the strontium hafnium titanium oxide Sr2HfTiO6 (No. 38) (biaxially strained by -3% in the (100) plane) was studied in r2SCAN meta-GGA, where its mean atomic volume equals 12.6 Å³ per atom.
the barium lead titanium oxide BaPbTi2O6 (No. 44) was studied in DFT (PBEsol), where its mean atomic volume equals 12.6 Å³ per atom.
Within r2SCAN meta-GGA, Al4P2AsSb (No. 111) is found to have a mean atomic volume of 23.1 Å³ per atom.
In the lab, AuBr (P42/ncm) shows a volume of 28.02 Å³/atom (diffraction). Within PET-OMat-S+D3(BJ) (machine-learned potential), P-gold(I) bromide is found to have a mean atomic volume of 27.2 Å³ per atom.
Within DFT (PBEsol), Cu2AuAl intermetallic (No. 216) is found to have a mean atomic volume of 13.6 Å³ per atom.
Experimentally, unstrained Ni3Sb (Pmmn) has a volume of 13.02 Å³/atom (diffraction). Ni3Sb (Pmmn) (+1% uniaxial strain along [001]) was studied in PET-OMAD-S (machine-learned potential), where its mean atomic volume equals 12.5 Å³ per atom.
NaLaTe2 (R-3m) was studied in MACE-MPA-0+D3(BJ) (machine-learned potential), where its mean atomic volume equals 33.0 Å³ per atom.
Within PET-MAD-S 1.6 (machine-learned potential), SnSe2O6 (Pa-3) (+1.5% uniaxial strain along [001]) is found to have a mean atomic volume of 15.5 Å³ per atom.
Hf4CNS2 (No. 149) was studied in MACE-MPA-0 (machine-learned potential), where its mean atomic volume equals 14.7 Å³ per atom.
Within DFT (PBEsol), G-phase Ti6Ni16Ge7 is found to have a mean atomic volume of 12.3 Å³ per atom.
Experiment gives InAs (F-43m) a volume of 27.79 Å³/atom (diffraction). InAs (indium arsenide) (No. 63) was studied in GFN1-xTB (tight binding) (remark: doubtful: it relaxed to a cell whose proportions differ from the given one's by over 8%), where its mean atomic volume equals 18.5 Å³ per atom.
Experiment gives SiC (27-layer polytype, R3m) a volume of 10.34 Å³/atom (diffraction). Within DFT (PBE), SiC (silicon carbide) (No. 44) is found to have a mean atomic volume of 10.8 Å³ per atom.